Zn2MgS2Te (P3m1, trigonal) was studied in PBEsol, where its Debye temperature (elastic) equals 281.9 K.

Within PBEsol, Pd2Ta (Immm, orthorhombic) is found to have an a-axis length of 2.846 Å, a unit-cell parameter b of 3.842 Å, a lattice parameter c of 8.376 Å, a mass per unit volume of 14.28 g/cm3 and an average nearest-neighbour interatomic distance of 2.763 Å. Measurements on it find a = 2.896, b = 3.79, c = 8.397 Å (diffraction, on the paper's own axes).